{"formula": "europium samarium copper sulfide (EuSmCuS3)", "sg": "Pnma, No. 62", "observed": "a = 10.42, b = 3.97, c = 12.802 Å (X-ray powder diffraction, on the paper's own axes)", "xc": "PBE+U", "lattice constant a [Å]": 10.52, "lattice constant b [Å]": 3.975, "lattice constant c [Å]": 12.96}